Mg$_{Au}$ in K$_2$AuSb (Cmcm) (1 in 8) was studied in r²SCAN (remark: doubtful), where its substitution energy equals 0.80 eV.
V$_{W}^{0}$ (site 2 of 4) in TaW$_4$S$_9$Te (R3m) (45-atom cell) was studied in rVV10, where its density of states within about 0.4 eV of the Fermi level equals 0.257 states/eV per atom.
Experimentally, KCo2Se2 (I4/mmm) has an ordered moment of 0.6 μB (for Co, give or take 0.1, at 3.5 K, by neutron diffraction, on a powder). KCo$_2$Se$_2$ (I4/mmm) was studied in LDA, where its density of states within about 0.4 eV of the Fermi level equals 0.932 states/eV per atom, its spin polarisation near the Fermi level equals 18.30 % and its largest spin moment on one atom equals 0.683 μB.
BaSc$_4$Ga$_5$ (P4/mmm) was studied in r²SCAN, where its density of states within about 0.4 eV of the Fermi level equals 0.551 states/eV per atom.
Y$_2$Ni$_2$Sn (P4/mbm) was studied in SevenNet-l3i5 (machine-learned potential), where its elastic constant C44 equals 30.08 GPa, its Poisson's ratio (Hill average) equals 0.381, its longitudinal speed of sound in a polycrystal equals 4.176 km/s, its transverse speed of sound in a polycrystal equals 1.832 km/s and its elastic Debye temperature equals 226.3 K.
Within GGA-PBEsol, the (10-11) surface of Cr2Rh2C (R-3m) (7.0 Å film) is found to have a work function of 4.69 eV.
Within HSE, the (100) surface of Hf2PdCu2 (P4/mbm) (3.4 Å film) is found to have a work function of 3.94 eV.
Ge$_{Rh}^{0}$ (site 1 of 3) in ordered LaRh$_2$Ge$_{1.5}$Si$_{0.5}$ (P$\bar{4}$m2) (40-atom cell, from the pure elements) was studied in GGA-PBEsol, where its defect formation energy equals 1.33 eV.
A neutral Br vacancy (next to 2 Mg) in CsRb2MgBr5 (Immm) (36-atom cell, from the pure elements) was studied in r²SCAN, where its defect formation energy equals 4.19 eV.
Within r²SCAN, P$_{Te}$ (site 2 of 4) in ordered Cd$_{0.625}$Hg$_{0.375}$Se$_{0.25}$Te$_{0.75}$ (Pmm2) (1 in 12) is found to have a lattice constant a of 4.547 Å, a lattice constant b of 18.25 Å, a lattice constant c of 6.357 Å, a mean distance from the doped site to its 4 nearest neighbours of 2.502 Å and a change in volume per atom of -2.288 %.
Within GGA-PBEsol, MgIn$_3$Ga$_2$O$_8$ (Imm2) is found to have a density of states within about 0.4 eV of the Fermi level of 0.091 states/eV per atom and an energy of mixing from MgGa5O8 and MgIn5O8 in the F-43m structure of 16.04 meV/atom.
Within GGA-PBEsol, the (1 0 0) face of iron(II) sulphate (FeSO$_4$) (Pmn2$_1$) (5.9 Å film) (remark: not the ground state) is found to have an ionization potential of 5.10 eV.
Within r²SCAN+rVV10, the (11-20) surface of PbGeTeO6 (P312) (5.1 Å film) is found to have an ionization potential of 6.84 eV.
Within LDA, the (1 0 1) face of cadmium monosulfide (CdS) (P4$_2$/mnm) (10.7 Å film) (remark: doubtful: it includes the strain energy of another functional's geometry) is found to have a surface energy of 0.49 J/m².
Within r²SCAN, Mg$_{Sr}^{0}$ (next to 8 Mg, 5 Sr and 1 Y) in Sr$_3$Mg$_4$Y (P4/mmm) (32-atom cell, from the pure elements) is found to have a defect formation energy of 0.42 eV.
Within r²SCAN, the (0 0 1) face of Fe$_2$AgS$_3$ (P2$_1$/c) (10.6 Å film) (remark: doubtful: it includes the strain energy of another functional's geometry) is found to have a surface energy of 0.27 J/m².
Within TM, a neutral P vacancy in InGaAl2P4 (I-4) (32-atom cell, from the pure elements) (remark: doubtful: it includes the strain energy of another functional's geometry) is found to have a defect formation energy of 3.42 eV.
Within SCAN+rVV10, NbFeIrAl (F-43m) is found to have a density of states within about 0.4 eV of the Fermi level of 0.393 states/eV per atom, a spin polarisation near the Fermi level of 77.57 % and a largest spin moment on one atom of 1.308 μB.
CuInSnTeSe$_3$ (P1) was studied in HSE, where its volume equals 28.6 Å³ per atom.
Within r²SCAN, v$_{Ga}^{0}$ (site 3 of 3) in Ga$_3$Al$_3$P$_4$As$_2$ (Cm) (36-atom cell) (remark: doubtful: the moment doesn't fit the electron count, so bands are partly filled on this k-mesh) is found to have a net spin moment of the cell of 1.222 μB and a largest spin moment on one atom of 0.361 μB.
P$_{As}$ in Hf$_2$Ni$_9$As (P4/mmm) (1 in 4) was studied in r²SCAN, where its density of states within about 0.4 eV of the Fermi level equals 0.440 states/eV per atom.
The (11$\bar{2}$0) face of MgCu$_2$Se$_2$ (R$\bar{3}$m) (11.7 Å film) was studied in GGA-PBEsol, where its calculated smallest direct gap equals 0.502 eV.
A neutral Au vacancy (next to 1 Au and 2 Ge) in Ba2Au3Ge (Pmm2) (24-atom cell, from the pure elements) was studied in MACE-MPA-0 (machine-learned potential), where its defect formation energy equals 1.36 eV.
When Al2Si2O7 (metakaolinite) is measured, the density is 2.6 g/cm³ (298 K). Within HSE, Al2Si2O7 (C2/m) is found to have a lattice constant a of 5.939 Å, a lattice constant b of 8.000 Å, a lattice constant c of 4.627 Å, a density of 3.447 g/cm³, a mean distance to the nearest neighbour of 1.666 Å and a β of the conventional cell of 103.2 °.